## Li2MnCoP2 in P-4m2, -0.5% biaxial strain in the (001) plane
PBE+rVV10L results
calculated band gap: 0.00 eV

## K3P in P63/mmc, +5.4% shear strain between [1-100] and [0001]
PBE+D3 results
calculated smallest direct gap: 0.315 eV

## K2NiF4-type Sr2SnO4 in I4/mmm
GW (G₀W₀@PBE) results
calculated band gap: 4.20 eV
observed: Sr2SnO4 (Cmce): optical gap 4.6 eV (roughly, at an unstated temperature, by optical absorption)

## ordered Sc0.625Al0.375N in R-3m, -3% uniaxial strain along [1-100]
r²SCAN results
calculated band gap: 0.76 eV